Computed values

According to LDA, H6 Sn1 Ti1 in Fm-3m, cubic has a density of states within about 0.2 eV of the Fermi level of 0.900 states/eV per atom, a spin polarisation near the Fermi level of 80.21 %, a shear modulus (Hill average) of 14.30 GPa, a Young's modulus (Hill average) of 38.31 GPa, an elastic constant C11 of 125.1 GPa and an elastic constant C12 of -2.74 GPa. At the HLE17 level, cubic perovskite SrFeO3 in Pm-3m, cubic (+2% biaxial strain in the (001) plane) shows a density of states within about 0.2 eV of the Fermi level of 0.234 states/eV per atom, a spin polarisation near the Fermi level of -2.60 % and a largest spin moment on one atom of 3.458 μB. In experiments on SrFeO3 (Pm-3m), the ordered moment is 2.96 μB (for Fe, at 2 K, by neutron diffraction, on a single crystal). According to r2SCAN, As2 Cs4 Cu1 Hg1 in C2/m, monoclinic has a density of states within about 0.2 eV of the Fermi level of 0.559 states/eV per atom. At the AM05 level, C1 Ge1 Pb6 in Cmm2, orthorhombic (remark: doubtful) shows a density of states within about 0.2 eV of the Fermi level of 0.336 states/eV per atom.